Simulation summary

monoclinic HBO2 (P2_1) by r2SCAN meta-GGA → volume 7 Å3/atom; vs measured: HBO2 (P21/c): volume = 8.79 Å³/atom (183 K, diffraction)
HfZrCu2 (P4mm) by r2SCAN meta-GGA → modulus of rigidity 53 GPa, modulus of elasticity 141 GPa